Calculated properties

compound  symmetry  theory  remark  result  experiment
GaN with an amorphous Ca2Sc2O5 overlayer  -  r²SCAN with hybrid band edges  a learned potential made the glass  VBO (GaN relative to Ca2Sc2O5) 1.00 eV  -
SrCu2SiS4  #152  HSE06  -  calculated bandgap 3.3 eV  band gap 3.04 eV (powder, 295 K, diffuse reflectance)
NiSi2(110)/AlSb(110)  -  r²SCAN+rVV10  this method failed a lab check: work of separation  work of interfacial separation 1.22 J/m2  -
AlF3(10-14)/CdF2(110)  -  r²SCAN+rVV10  -  work of interfacial separation 1.25 J/m2; d_min (film–substrate) 1.79 angstrom; interface dipole Δ 3.77 eV  -
MnAs(10-11)/hexagonal BN(0001), coincidence cell 2  -  r²SCAN+rVV10  this method failed a lab check: work of separation  work of interfacial separation 0.424 J/m2  -
cadmium diarsenide  #98  HSE06  -  HSE06 hole complexity factor 1.1; smallest principal hole effective mass (HSE06) 0.31 mₑ; HSE06 hole effective mass along the heaviest direction 0.69 mₑ; smallest HSE06-calculated vertical energy distance from the hole band to the next band near the VB edge 0.40 eV; assured HSE06 complexity factor for holes 1.0; assured hole DOS mass mdh calculated with the HSE06 hybrid functional 0.25 mₑ  -
ZnF2(101)/trigonal SiO2(10-10)  -  r²SCAN+rVV10  -  d_min (film–substrate) 1.63 angstrom  -
R-3m GeSb2Te4(0001) on C2/m In2Ge2O7(010)  -  r²SCAN+rVV10  -  work of interfacial separation 0.516 J/m2; d_min (film–substrate) 2.89 angstrom; interface dipole Δ -0.778 eV  -